{"compound": "BiCdMgK3O6", "space_group": "C2, No. 5", "method": "r2SCAN meta-GGA", "remark": "doubtful", "directional harmonic mean hole mass ⟨1/m_h*⟩⁻¹ [m_0]": 2.067}
{"compound": "SrBaCl4", "space_group": "P4/mmm, No. 123", "system": "superlattice with a 1 + 1 repeat", "method": "PET-MAD-S 1.6 (machine-learned potential)", "Hill shear modulus [GPa]": 13.53, "aggregate Young's modulus Y (VRH) [GPa]": 36.00, "Poisson's ratio (Hill)": 0.331, "longitudinal acoustic velocity (polycrystalline average) [km s⁻¹]": 4.018, "speed of sound (shear waves, polycrystal) [km s⁻¹]": 2.021, "Debye temperature from elastic constants [K]": 215.6}
{"compound": "Cu2NiW", "space_group": "P4mm, No. 99", "method": "DFT (PBEsol)", "incompressibility [GPa]": 216}
{"compound": "WMo2STe5", "space_group": "Cm", "method": "r2SCAN+rVV10", "electron effective mass m* [m_0]": 0.61}
{"compound": "Sr2As2O2Te3", "space_group": "C2/m", "method": "SevenNet-l3i5 (machine-learned potential)", "remark": "without LO-TO splitting", "maximum zone-center phonon frequency (no LO-TO splitting) [cm^-1]": 602}
{"compound": "BaSeBr", "space_group": "Immm, No. 71", "system": "ε = -4.5% along [010], all other strain components zero", "method": "r2SCAN meta-GGA", "lowest ω_opt(Γ) (< 0 if imaginary) [cm^-1]": 44.42, "⟨ε_∞⟩": 3.779, "orientationally averaged refractive index in the long-wavelength limit": 1.944}
{"compound": "SrIBr", "space_group": "Pnma, No. 62", "method": "r2SCAN+D3(BJ)", "remark": "doubtful: it includes the strain energy of another functional's geometry", "formation energy [eV/atom]": -2.45}
{"compound": "Ru4S3OCl4", "space_group": "P3m1, No. 156", "method": "BEEF-vdW", "remark": "doubtful: it relaxed to a cell whose proportions differ from the given one's by over 8%", "net spin moment [μ_B/atom]": 0.18}
{"compound": "BiHgP", "space_group": "P3m1, No. 156", "system": "lattice parameters set to HgSbP values", "method": "HSEsol", "calculated band-gap energy [eV]": 0.00}
{"compound": "Al2O3", "space_group": "P63/mmc, No. 194", "system": "8 GPa", "method": "PET-OMat-S (machine-learned potential)", "directionally averaged lattice thermal conductivity κ_L at room temperature [W/m-K]": 18.50, "basal-plane (⊥ c) lattice thermal conductivity at room temperature [W/m-K]": 18.45, "lattice thermal conductivity κ_L along c at room temperature [W/m-K]": 18.61, "isotopically pure lattice thermal conductivity κ_pure at room temperature, averaged over x, y and z [W/m-K]": 18.52, "experiment": "Al2O3 (R-3c) at ambient pressure: thermal conductivity 30 W/(m K) (300 K); Al2O3 (corundum, R-3c) at ambient pressure: thermal conductivity 0.3 W/(cm K) (in the basal plane, 298 K); Al2O3 (α (sapphire), R-3c) at ambient pressure: thermal conductivity 35 W/(m K) (single crystal, along c)"}
{"compound": "ScInN2", "space_group": "R3m", "method": "MACE-MPA-0 (machine-learned potential)", "Hill shear modulus [GPa]": 40.37, "aggregate Young's modulus Y (VRH) [GPa]": 108.5, "elastic stiffness c11 [GPa]": 193.6, "elastic stiffness c12 [GPa]": 95.28, "elastic stiffness c13 [GPa]": 75.32, "elastic stiffness c33 [GPa]": 167.3}
{"compound": "Sn2CaSe3", "space_group": "Immm, No. 71", "system": "under +0.75% shear between [001] and [010]", "method": "AM05", "calculated band-gap energy [eV]": 0.48}
{"compound": "GaAsO3", "space_group": "R3m, No. 160", "method": "DFT (PBEsol)", "lowest ω_opt(Γ) (< 0 if imaginary) [cm^-1]": 187.8, "⟨ε_∞⟩": 4.206, "orientationally averaged refractive index in the long-wavelength limit": 2.051, "optical birefringence (extraordinary minus ordinary)": -0.063}
{"compound": "Sc2Sr3O6", "space_group": "I4/mmm, No. 139", "system": "+2.4% (001) biaxial strain", "method": "DFT (PBEsol)", "remark": "without LO-TO splitting", "maximum zone-center phonon frequency (no LO-TO splitting) [cm^-1]": 690}
{"compound": "Zn6Se2Te3S", "space_group": "P1", "method": "r2SCAN meta-GGA", "longitudinal acoustic velocity (polycrystalline average) [km s⁻¹]": 4.223, "speed of sound (shear waves, polycrystal) [km s⁻¹]": 2.293, "Debye temperature from elastic constants [K]": 260.7}
{"compound": "IrTeS2", "space_group": "C2/m", "method": "HISS", "calculated band-gap energy [eV]": 0.00}